* AuTi$_{6}$Te$_{2}$ [P$\bar{6}$2m]: DFT (PBEsol) volume 17.9 Å³ per atom
* epsilon1-Cu$_{3}$Ge, (001) in-plane biaxial strain of +0.75%: PET-OMat-S (machine-learned potential) volume 12.8 Å³ per atom
* NdPdGa6 [P4/mmm]: DFT (PBEsol) volume 18.3 Å³ per atom
* MgPd$_{2}$Pt$_{2}$ [Immm]: optPBE-vdW volume 15.8 Å³ per atom
* GaNi$_{2}$Hf$_{3}$ [P4/mmm]: HISS volume 16.7 Å³ per atom
* SiH [R$\bar{3}$m]: rev-vdW-DF2 volume 16.0 Å³ per atom [lab value: SiH (P-3m1): volume = 17.15 Å³/atom (diffraction)]
* ordered Cs$_{0.2}$K$_{0.2}$Rb$_{0.6}$F [Cm]: DFT (PBEsol) volume 22.2 Å³ per atom
* TiCs$_{2}$Br$_{5}$I [I4mm]: r2SCAN+rVV10 volume 34.8 Å³ per atom
* SnLiRbCl$_{6}$ [P312], (0001) in-plane biaxial strain of +1.6%: PET-OMat-S+D3(BJ) (machine-learned potential) volume 29.6 Å³ per atom
* 3R-CuLaO$_{2}$: optPBE-vdW volume 18.5 Å³ per atom [lab value: volume = 18.10 Å³/atom (diffraction)]
* ordered CdS$_{0.5}$Se$_{0.5}$ [I4$_{1}$/amd], external pressure of 2 GPa: optB88-vdW volume 21.4 Å³ per atom
* Mg$_{2}$OS [I$\bar{4}$2d]: HISS volume 16.2 Å³ per atom